Calculated properties

Formula; Symmetry; Method; Result; measured
baria (BaO); P63/mmc; r²SCAN; "density 6.04 g/cm^3; E_coh 5.19 eV atom⁻¹"; "BaO (Fm-3m): cohesive energy = 5.04 eV per atom (with the zero-point motion left in, extrapolated to 0 K, from enthalpies of formation and atomisation); BaO (cubic, Fm-3m): density = 5.992 g/cm³ (single crystal, 298 K)"
MgAl2Te4; R-3m; r2SCAN+rVV10 with independent particles and HSE06's gap, at long wavelengths; "IPA birefringence Δn(0) in the static limit 0.142; index of refraction n(λ → ∞) at the independent-particle level 2.66"; -
LiNb2Se4; Pmma; r2SCAN+D4; E_form -1.2 eV atom⁻¹; -
GaTeI; P21/c; rev-vdW-DF2; "density 5.10 g/cm^3; ΔE vs. competing phases -27 meV/atom"; GaTeI (phase not stated): density = 4.75 g/cm³
LiBr2; I4/mmm; r2SCAN+rVV10; "density 3.34 g/cm^3; ΔE vs. competing phases 84 meV/atom; E_coh 2.60 eV atom⁻¹"; -
KCuZrS3; Cmcm; r2SCAN+rVV10; atomic volume 21 Å3/atom; -
Li2TlIn; F-43m; r²SCAN; "density 6.68 g/cm^3; E_coh 2.18 eV atom⁻¹; electronic DOS g(E_F) 0.158 per eV per atom"; -
cubic Laves phase ScIr2; -; r²SCAN; atomic volume 17 Å3/atom; volume = 16.53 Å³/atom (diffraction)
LiNb2S4; P-3m1; anisotropic Eliashberg theory in PBEsol; T_c obtained by solving the anisotropic Eliashberg equations 1.5 K; -
sodium tetrafluoroscandate (NaScF4); Cc; r²SCAN; "electronic part of the relative permittivity (ε_el) 2.25; min ω_opt(Γ) 82 cm^-1; highest phonon frequency at Γ with the non-analytical term correction 638 cm^-1; mean infrared-active phonon frequency 159 cm^-1"; -
SrGa2Al2; I4/mmm; r2SCAN+rVV10; "hyperbolic window width ΔE 0.09 eV; chroma C* 5; perceptual lightness L* 81; a* value -5; CIELAB b* -1; smallest principal plasma frequency ħω_p 2.87 eV"; -
Tc3B4C; P-6m2; r²SCAN; E_form -0.4 eV atom⁻¹; -
InGeTe3; R-3; HSE06; theoretical smallest direct gap 1.11 eV; -
LiSi6S; R-3m; HSE06 with spin-orbit coupling where it matters; m_e* 0.36 m0; -
Pb2Sn2S3I2; P-3m1; r2SCAN+rVV10; magnetization M 0.0 μ_B/atom; -
ZrCd2Pb; P4/mmm; anisotropic Eliashberg theory in PBEsol; T_c obtained by solving the anisotropic Eliashberg equations 0.2 K; -
Ruddlesden-Popper Ba2PbO4; I4/mmm; r²SCAN; "electronic part of the relative permittivity (ε_el) 4.63; min ω_opt(Γ) 72 cm^-1; highest phonon frequency at Γ with the non-analytical term correction 622 cm^-1; mean infrared-active phonon frequency 106 cm^-1"; -
Ba2CaWO6; Fm-3m; r²SCAN; "highest hole effective mass in any crystal direction 2.52 m0; VB1–VB2 splitting at the VBM 0.00 eV; smallest splitting between the lowest and next conduction bands near the conduction band minimum 0.89 eV; minimum splitting between the top two valence bands near the VBM 0.00 eV; energy of the lowest opposite-spin conduction state above the conduction band minimum 0.00 eV; splitting between the spin-up and spin-down valence band maxima 0.00 eV"; -
ThSiI; P-3m1; anisotropic Eliashberg theory in PBEsol; T_c obtained by solving the anisotropic Eliashberg equations 0.0 K; -
Na5TaO5; C2/c; r²SCAN; "density 4.09 g/cm^3; ΔE vs. competing phases -1 meV/atom; E_coh 4.71 eV atom⁻¹"; -
Li6Au3In2Sb; I-4m2; r²SCAN; "density 7.94 g/cm^3; ΔE vs. competing phases 32 meV/atom; E_coh 2.81 eV atom⁻¹; electronic DOS g(E_F) 0.24 per eV per atom"; -
BaCd3Te4; P3121; r2SCAN+rVV10; "conduction-band density of states effective mass 0.24 m0; m*_e along the lightest axis 0.19 m0; maximum directional electron effective mass 0.30 m0; energy of the next band above the CBM at the same k-point, relative to the CBM 0.31 eV; hole DOS mass 2.14 m0; lowest hole effective mass in any crystal direction 1.16 m0"; -
Ta2Si2CN4; P-3m1; LDA; atomic volume 10 Å3/atom; -
Na2Ca(CO3)2; P1; r²SCAN; atomic volume 12 Å3/atom; Na2Ca(CO3)2 (Pbca): volume = 12.20 Å³/atom (296 K, diffraction)
LiCu; R-3m; optB86b-vdW; "density 4.66 g/cm^3; ΔE vs. competing phases 55 meV/atom; electronic DOS g(E_F) 0.33 per eV per atom"; -
RbZnH3; R3m; r²SCAN; E_form -0.1 eV atom⁻¹; -
LiGa(CN2)2; C222; rev-vdW-DF2; atomic volume 13 Å3/atom; -
Sr2Pb; Pnma; r2SCAN+rVV10; "conduction-band density of states effective mass 0.25 m0; m*_e along the lightest axis 0.11 m0; maximum directional electron effective mass 0.34 m0; energy of the next band above the CBM at the same k-point, relative to the CBM 0.02 eV; hole DOS mass 0.61 m0; lowest hole effective mass in any crystal direction 0.10 m0"; -
K2Ca(TeO3)2; R-3m; r2SCAN, of the electrons alone, at long wavelengths; "n 1.732; refractive index anisotropy (Δn) 0.173"; -
anti-K2NiF4-type Ca4As2O; -; r²SCAN; magnetization M 0.0 μ_B/atom; -
KCuAu2S2; P21/m; r²SCAN; magnetization M 0.0 μ_B/atom; -
Hg3PoF6; R-3; the Bethe-Salpeter equation (on r2SCAN's bands); "E_b^BSE (lowest singlet exciton) 0.545 eV; first bright exciton energy above S_1 0.000 meV; total oscillator strength per unit volume of the lowest-energy bright exciton 7.91 per nm³; oscillator strength f of the lowest-energy bright exciton, maximized over light polarization 23.7 per nm³; energy of the lowest singlet exciton relative to the lowest triplet 848.6 meV"; -